{"formula": "CaLa2Ir", "sg": "R-3m", "xc": "HSE12+SOC", "N(E) within ~0.2 eV of E_F [states/eV per atom]": 0.786, "average v_F [10⁵ m/s]": 3.974}
{"formula": "MoNi2Cu", "sg": "P4/mmm", "case": "(1 1 0) facet, 5.5 Å slab", "xc": "SevenNet-0 (machine-learned potential)", "surface formation energy [J m-2]": 2.34}
{"formula": "Co2HfSi2", "sg": "I4/mmm", "case": "Pt replacing Co (Pt_Co), substitution level 1/10", "xc": "DFT (PBEsol)", "energy of substitution [eV]": 0.07}
{"formula": "Fr2Te3", "sg": "Cmc21", "xc": "DFT (r2SCAN)", "ΔH_f [eV atom⁻¹]": -0.87}
{"formula": "MgZr3N", "sg": "Pmmm", "case": "As substituting for N, 1 in 6", "xc": "DFT (r2SCAN)", "energy of substitution [eV]": 3.65}
{"formula": "Ca2Pd3", "sg": "Cmce", "case": "(110) surface, 7.0 Å film", "xc": "DFT (r2SCAN)", "surface formation energy [J m-2]": 1.20}
{"formula": "Sc2Te3", "sg": "C2/m", "xc": "hybrid DFT (HSE06)", "ΔH_f [eV atom⁻¹]": -1.47}
{"formula": "Ir3RhAl12", "sg": "Imm2", "xc": "PET-MAD-S 1.6 (machine-learned potential)", "B_0 [GPa]": 137}
{"formula": "Y3PtPd2In3", "sg": "P31m", "case": "neutral Y vacancy, 27-atom cell, from the pure elements", "xc": "DFT (PBEsol)", "energy of formation [eV]": 3.32}
{"formula": "SmTl", "sg": "Pm-3m", "xc": "DFT (PBEsol)", "magnetic moment per atom [Bohr magnetons per atom]": 2.97}
{"formula": "Ti3SiC", "sg": "Pnma", "case": "(0 0 1) facet, 17.6 Å slab", "xc": "DFT (r2SCAN)", "WF [eV]": 4.03}
{"formula": "Ta3MoSi2", "sg": "Fmm2", "xc": "PET-OMat-S (machine-learned potential)", "Hill shear modulus [GPa]": 108.4, "VRH Young's modulus [GPa]": 278.8, "Poisson's ratio (Hill)": 0.286, "polycrystalline longitudinal elastic wave velocity v_l [km/s]": 5.461, "transverse elastic wave velocity in the polycrystal [km/s]": 2.989, "θ_D^el [K]": 395.0}
{"formula": "GaB2P3", "sg": "Imm2", "xc": "SevenNet-l3i5 (machine-learned potential)", "remark": "without LO-TO splitting", "ω_max(Γ) [cm⁻¹]": 732}
{"formula": "CsCl-type YRh", "xc": "DFT (r2SCAN)", "volume [Å^3/atom]": 20.0, "measured": "volume 19.77 Å³/atom (diffraction)"}
{"formula": "Sc3GaO", "sg": "Pm-3m", "case": "neutral O-site vacancy (V_O), pure-element reservoirs, 40-atom supercell", "xc": "SevenNet-0 (machine-learned potential)", "energy of formation [eV]": 7.39}
{"formula": "Sc9Ga3O2", "sg": "P-3m1", "case": "Pb replacing Ga (Pb_Ga) (site 2 of 2), substitution level 1/6", "xc": "N12", "N(E) within ~0.4 eV of E_F [states/eV per atom]": 0.913}
{"formula": "Pt5Al", "sg": "C2/m", "xc": "DFT (r2SCAN)", "N(E) within ~0.2 eV of E_F [states/eV per atom]": 0.769}
{"formula": "NbReS4", "sg": "P-1", "case": "Bi replacing Nb (Bi_Nb), substitution level 1/6", "xc": "r2SCAN+rVV10+SOC", "remark": "doubtful: it includes the strain energy of another functional's geometry", "energy of substitution [eV]": 4.64}
{"formula": "BiAsSe3", "sg": "R3m", "case": "two-dimensional crystal, 1L", "xc": "r2SCAN+rVV10", "mean NN distance [Å]": 2.757, "height difference Δz between the highest and lowest atoms [Å]": 6.757, "a-axis lattice constant [Å]": 3.939}
{"formula": "Sr5Ge3", "sg": "I4/mcm", "case": "Si substituting for Ge (8-fold site), 1 in 12", "xc": "DFT (PBEsol)", "remark": "doubtful: it relaxed to a cell whose proportions differ from the given one's by over 8%", "N(E) within ~0.4 eV of E_F [states/eV per atom]": 0.508}
{"formula": "Sc5Bi4Se", "case": "(001) film, about 15 Å thick (on the ordered crystal's own axes)", "xc": "DFT (r2SCAN)", "WF [eV]": 3.93}
{"formula": "Ca2CdO3", "sg": "P-3m1", "case": "(10-10) facet, 8.8 Å slab", "xc": "rSCAN", "ionization potential (IP) [eV]": 3.60}
{"formula": "hcp Ag", "sg": "P6_3/mmc", "case": "substitutional Sb (Sb_Ag), 5.56% Sb doping", "xc": "TM", "N(E) within ~0.4 eV of E_F [states/eV per atom]": 0.290}
{"formula": "AsS2", "sg": "C2", "case": "sheet, 1 layer", "xc": "optB88-vdW", "electron affinity [eV]": 3.60}